Calculated properties

PBE0@PBE gives hexagonal gallium nitride in No. 187 a theoretical band gap E_g of 3.1 eV. Experimentally, GaN (phase not stated) has a band gap of 3.4 eV (direct, approximate).

DFT (PBE) gives monoclinic YGaAl4N6 in No. 8 (+1% biaxial strain in the (001) plane) a mean atomic volume of 12 Å³/atom.

HSE06 hybrid DFT gives monoclinic ordered Hf0.5Ti0.5Cl4 in No. 3 (+3% uniaxial strain along [001], other dimensions held) a theoretical E_g^dir of 3.733 eV.

AM05 predicts that monoclinic Ti3Mo3Si5 in No. 8 has an electronic density of states near the Fermi level (within about 0.4 eV) of 0.632 states/eV per atom.

PET-OMAD-S (machine-learned potential) gives orthorhombic ordered Ge0.125Si0.875 in No. 25 a wavenumber of the lowest-lying optical phonon at the Brillouin zone centre (negative if imaginary) of 100.1 cm-1.

WC gives tetragonal SRO in No. 140 a total magnetic moment per atom of 0.3 μB per atom. Experiment gives SrRuO3 (perovskite) a saturation moment per atom of 0.32 μB (approximate, ground state).

MACE-MPA-0+D3(BJ) (machine-learned potential) predicts that rhombohedral ordered Ge1.5Si1.5N4 in No. 146 has a mean atomic volume of 11 Å³/atom.

rigid-ion Morse (force field) predicts that orthorhombic GeTiO4 in No. 65 has a mean atomic volume of 10 Å³/atom.

DFT (PBE) gives bcc iron a mean atomic volume of 11 Å³/atom. Measurements on it find a volume of 11.78 Å³/atom (diffraction).

DFT (PBEsol) gives a sheet of MoSe2 (+1% uniaxial strain along a shortest lattice vector) a conduction band minimum below the vacuum level of 3.8 eV.

HSE06@PBE gives monoclinic Ga4AlAs3Sb2 in No. 8 (-0.8% biaxial strain in the (001) plane) a theoretical E_g^dir of 0.690 eV.

DFT-LDA predicts that face-centered cubic palladium has a mean atomic volume of 14 Å³/atom. Experimentally, it has a volume of 14.71 Å³/atom (diffraction).

MACE-MPA-0 (machine-learned potential) predicts that GaAlNAs in P3m1 (-1.2% uniaxial strain along [11-20]) has a mean atomic volume of 16 Å³/atom.

B3PW91 predicts that cubic ordered Sn0.125Si0.375Ge0.5 in No. 215 has a theoretical band gap E_g of 1.5 eV.

DFT (PBEsol) predicts that a sheet of ZrSnSe4 (on the lattice of TiSnSe4) has an electron work function of 5.6 eV.

DFT (PBE) gives rhombohedral ordered In0.5Al0.5Sb in No. 160 an electron band mass of 0.04 m_0.

DFT (PBE) gives monoclinic PtPd2NiGe4 in No. 6 (-1.5% biaxial strain in the (001) plane) an a-axis length of 5.633 Å, a unit-cell parameter b of 3.579 Å, a c lattice constant of 6.276 Å, a theoretical density of 9.936 g/cm³, a mean NN distance of 2.464 Å and a shortest Ni nearest-neighbour distance of 2.436 Å.

DFT (PBE) gives hexagonal Mg4As2S in No. 187 (P-6m2 order with 50% unlike pairs) an E_form of -0.6 eV per atom.

PET-MAD-S 1.6 (machine-learned potential) gives trigonal Pb2Si4C5Ge in No. 156 (remark: doubtful: it includes the strain energy of another functional's geometry) an E_form of 0.4 eV per atom.

DFT (PBEsol) gives trigonal HfTa5C6 in No. 164 (+1.2% uniaxial strain along [0001]) a mean atomic volume of 11 Å³/atom.

PET-OMat-S (machine-learned potential) predicts that Ag2BiS3 in P21/c has a bulk modulus of 36 GPa.

DFT (PBE) gives cubic MnFePd6 in No. 225 a total magnetic moment per atom of 1.1 μB per atom.

DFT (PBEsol) gives trigonal Ni2In3 in No. 164 (at 6 GPa) an electronic density of states near the Fermi level (within about 0.2 eV) of 0.310 states/eV per atom, a Drude plasma energy ħω_p averaged over directions of 5.371 eV, an intraband plasma frequency ω_p (E ∥ ab) of 5.742 eV, a Drude plasma energy ħω_p along the c axis of 4.539 eV, a bulk resistivity × MFP, directional mean of 13.50 10⁻¹⁶ Ω m² and a ρ_0λ within the basal plane of 12.05 10⁻¹⁶ Ω m².

r2SCAN0 predicts that monoclinic SnGeSiO6 in No. 3 has a theoretical band gap E_g of 5.7 eV.